| Compound | Space group | System | Theory | Remark | Result | observed |
|---|---|---|---|---|---|---|
| BaSrCa2Sb2O | I4mm, No. 107 | (100)-oriented surface, film thickness 4.8 Å | DFT-HSE06 | - | computed band gap 1.12 eV | - |
| Ru2PtCuAl2 | Cmmm, No. 65 | - | MACE-MPA-0 (machine-learned potential) | - | bulk modulus 208 GPa | - |
| FeCoNi4 | Pmm2 | (110) surface, 4.0 Å film | DFT-HSE06 | - | density of states within about 0.2 eV of the Fermi level 0.227 states/eV per atom; largest spin moment on one atom 3.323 μB | - |
| fergusonite lanthanum niobate | - | (110)-oriented surface, film thickness 4.9 Å | DFT-PBEsol | - | computed band gap 4.24 eV | bulk LaNbO4 (monoclinic fergusonite, C2/c): band gap 4.35 eV (powder, UV-vis diffuse reflectance) |
| KCuS | Pnma, No. 62 | (001)-oriented surface, film thickness 12.4 Å | r²SCAN+D3(BJ)-ATM | - | surface energy 0.45 J/m2 | - |
| ScMnNi3Cu3 | R3, No. 146 | - | DFT-r2SCAN | - | density of states within about 0.4 eV of the Fermi level 0.537 states/eV per atom; spin polarisation near the Fermi level -10.99 %; largest spin moment on one atom 3.930 μB; energy of mixing from Sc2Ni3Cu3 and Mn2Ni3Cu3 in the R32 structure 8.639 meV/atom | - |
| Mg3RhPt2 | P-3m1, No. 164 | (10-10)-oriented surface, film thickness 7.6 Å | DFT-r2SCAN | - | mean distance to the nearest neighbour 2.614 Å; distance between the film's outermost nuclei 6.517 Å; shortest distance between two atoms 2.527 Å | - |
| Mo4STe7 | P1 | neutral Mo vacancy (site 4 of 4), 24-atom cell | r²SCAN+rVV10 | - | mean outward shift of the defect site's first shell of neighbours -0.029 Å; largest shift of a host atom 0.486 Å | - |
| 6H-BaRuO3 | P63/mmc | Rb substituting for Ba (site 1 of 2), 1 in 6 | r²SCAN+rVV10 | - | density of states within about 0.4 eV of the Fermi level 0.641 states/eV per atom | - |
| CsNa2Bi | Pmmn, No. 59 | - | DFT (LDA) | - | shear modulus (Hill average) 6.88 GPa; Young's modulus (Hill average) 17.54 GPa; Poisson's ratio (Hill average) 0.274 | - |
| Mg2Sc3Ag3 | P-1, No. 2 | Ag_Sc[0] (next to 6 Ag, 4 Mg and 4 Sc), 32-atom host supercell, chemical potentials taken from the elemental phases | DFT-r2SCAN | - | formation energy 0.38 eV | - |
| Zr2WGe2 | P4/mbm, No. 127 | Ta_Zr, 1 out of 12 | DFT-PBEsol | - | substitution energy 1.22 eV | - |
| cupric oxide (CuO) | P42/mmc, No. 131 | Te_Cu, 1 out of 16 | SG4 | doubtful: it includes the strain energy of another functional's geometry | substitution energy 0.40 eV | - |
| Pb2HgO2Cl2 | C2/m, No. 12 | (010)-oriented surface, film thickness 3.9 Å | DFT-PBEsol | - | ionization potential 6.09 eV | - |
| MnAu5Zn2 | Pbam | neutral Au vacancy (site 1 of 3), 32-atom cell, from the pure elements | r²SCAN+rVV10 | doubtful: it includes the strain energy of another functional's geometry | formation energy 0.77 eV | - |
| NaCrSe2 | R3m, No. 160 | - | SevenNet-0 (machine-learned potential) | - | shear modulus (Hill average) 21.52 GPa; Young's modulus (Hill average) 56.05 GPa; elastic constant C11 84.51 GPa; elastic constant C12 35.75 GPa; elastic constant C13 26.85 GPa; elastic constant C33 78.46 GPa | - |
| Hf6VCN6 | I4/mmm, No. 139 | - | PET-OMAD-S (machine-learned potential) | - | elastic constant C44 117.0 GPa; Poisson's ratio (Hill average) 0.240 | - |
| Ga7P3As4 | Imm2 | neutral As vacancy (site 2 of 4), 28-atom cell | MS-PBEl | - | computed widest gap near the Fermi level 0.235 eV; computed gap between filled and empty levels 0.000 eV | - |
| VMnAl2 | P4/mmm, No. 123 | He_i[0], 32-atom supercell | r²SCAN+rVV10 | doubtful | density of states within about 0.4 eV of the Fermi level 0.487 states/eV per atom; spin polarisation near the Fermi level -11.59 %; net spin moment of the cell 24.07 μB; largest spin moment on one atom 3.065 μB | - |
| MnGe4Se5 | - | (100) film, about 9 Å thick | DFT-PBEsol | - | electron affinity 3.79 eV | - |
| CsRbPtC2 | P3m1, No. 156 | (11-20)-oriented surface, film thickness 8.2 Å | DFT-PBEsol | - | electron affinity 1.68 eV | - |
| Co2PdNi6 | C2/m, No. 12 | - | DFT-PBEsol | - | density of states within about 0.2 eV of the Fermi level 1.233 states/eV per atom; spin polarisation near the Fermi level -73.51 %; shear modulus (Hill average) 104.9 GPa; Young's modulus (Hill average) 272.6 GPa; largest spin moment on one atom 1.810 μB; Poisson's ratio (Hill average) 0.299 | - |
| Sr2Ru2As2N | C2/m, No. 12 | - | rev-vdW-DF2 | - | density of states within about 0.4 eV of the Fermi level 0.501 states/eV per atom | - |
| Sc2In2GaN5 | R-3m, No. 166 | Sc_In[0], 30-atom supercell | MN12-SX | - | computed widest gap near the Fermi level 2.647 eV; computed gap between filled and empty levels 2.647 eV | - |